[PET-OMAD-S (machine-learned potential)] FeSi-type OsSi [P213]: volume per atom = 13.3 Å³ per atom; vs expt.: volume 13.22 Å³/atom (diffraction)
[LDA] Nb2C [P-3m1]: volume per atom = 13.6 Å³ per atom